Computed values

tetragonal Re<sub>5</sub>Si<sub>3</sub> in I4/mcm, tetragonal
functional: DFT (LDA)
mean atomic volume: 13.2 Å^3/atom

orthorhombic ScSbS<sub>3</sub> in Pnma, orthorhombic
functional: r²SCAN+rVV10
mean atomic volume: 26.8 Å^3/atom

Mg7In3Si in P-6m2
functional: DFT-r2SCAN
mean atomic volume: 22.4 Å^3/atom

tetragonal Ba<sub>6</sub>O<sub>5</sub> in P4/mmm, tetragonal
functional: optB86b-vdW
mean atomic volume: 23.2 Å^3/atom

(Te2S2)(SO3F)2 in P-1
functional: HSE06+D3
mean atomic volume: 17.8 Å^3/atom

orthorhombic VBO<sub>4</sub> in C222<sub>1</sub>, orthorhombic
functional: r²SCAN+U
mean atomic volume: 13.6 Å^3/atom

hexagonal CeOBr<sub>2</sub> in P6<sub>3</sub>/mmc, hexagonal
functional: HSE06+D3
mean atomic volume: 22.3 Å^3/atom

rhombohedral ScKO<sub>2</sub> in R-3m, rhombohedral
functional: DFT-r2SCAN
mean atomic volume: 13.6 Å^3/atom

LaNb3O6 in P6322, no spin
functional: DFT-r2SCAN
mean atomic volume: 13.6 Å^3/atom

cubic Re<sub>2</sub>Cd<sub>2</sub>O<sub>7</sub> in Fd-3m, cubic
functional: DFT-r2SCAN
mean atomic volume: 12.2 Å^3/atom
experiment: volume 12.13 Å³/atom (diffraction)

monoclinic In<sub>3</sub>AuCs<sub>2</sub>Te<sub>6</sub> in C2/c, monoclinic
functional: r²SCAN+rVV10
mean atomic volume: 39.5 Å^3/atom

Sc5Se4S2 in C2/m
functional: DFT-r2SCAN
mean atomic volume: 20.9 Å^3/atom

PbBiS3Cl in C2/m
functional: r²SCAN+rVV10
mean atomic volume: 24.8 Å^3/atom

tetragonal SiBC<sub>2</sub> in P-4m2, tetragonal
functional: DFT-r2SCAN
mean atomic volume: 8.5 Å^3/atom

chalcopyrite ZnSiAs2 in I-42d
functional: DFT-r2SCAN
mean atomic volume: 21.5 Å^3/atom

trigonal Cd<sub>5</sub>P<sub>2</sub>I<sub>4</sub> in P31m, trigonal
functional: r²SCAN+rVV10
mean atomic volume: 34.2 Å^3/atom

cubic Mo<sub>3</sub>Nb<sub>5</sub> in Im-3m, cubic
functional: DFT-r2SCAN
mean atomic volume: 16.9 Å^3/atom

monoclinic ordered Ga<sub>0.2</sub>Al<sub>0.8</sub>P in Cm, monoclinic
functional: DFT-HSE06
mean atomic volume: 20.5 Å^3/atom

Pb25Mg7Se8S24 in R3m
functional: r²SCAN+rVV10
mean atomic volume: 25.1 Å^3/atom

trigonal Ge<sub>3</sub>NbN<sub>5</sub> in P-3m1, trigonal
functional: DFT-r2SCAN
mean atomic volume: 12.3 Å^3/atom

cubic AlAsS in P2<sub>1</sub>3, cubic
functional: r²SCAN+rVV10
mean atomic volume: 18.1 Å^3/atom

monoclinic Sc<sub>2</sub>SrSe<sub>4</sub> in P2/m, monoclinic
functional: r²SCAN+rVV10
mean atomic volume: 26.8 Å^3/atom

rhombohedral Cu<sub>3</sub>Re<sub>3</sub>As<sub>4</sub> in R-3, rhombohedral
functional: DFT-r2SCAN
mean atomic volume: 15.9 Å^3/atom

Na4CoGa3O8 in R-3m
functional: r²SCAN+rVV10
mean atomic volume: 9.9 Å^3/atom

trigonal SnCdBi<sub>2</sub>S<sub>5</sub> in P3m1, trigonal
functional: DFT-r2SCAN
mean atomic volume: 25.1 Å^3/atom

hexagonal V<sub>5</sub>CN<sub>4</sub> in P-6m2, hexagonal
functional: DFT-PBEsol
mean atomic volume: 8.5 Å^3/atom

Be7C2N2 in P-4m2
functional: DFT-HSE06
mean atomic volume: 6.7 Å^3/atom

orthorhombic Th<sub>2</sub>Li<sub>2</sub>Si<sub>3</sub> in Cmcm, orthorhombic
functional: DFT-r2SCAN
mean atomic volume: 19.8 Å^3/atom

orthorhombic Zn<sub>5</sub>HgSe<sub>3</sub>S<sub>3</sub> in Pmm2, orthorhombic
functional: DFT-r2SCAN
mean atomic volume: 22.0 Å^3/atom

dolomite-type barium titanium borate
functional: DFT-r2SCAN
mean atomic volume: 12.0 Å^3/atom
experiment: volume 11.92 Å³/atom (diffraction)

NaMnAs in P4/nmm
functional: DFT-r2SCAN
mean atomic volume: 20.4 Å^3/atom
experiment: volume 20.87 Å³/atom (diffraction)

Ca3Au4 in R-3
functional: DFT-r2SCAN
mean atomic volume: 23.2 Å^3/atom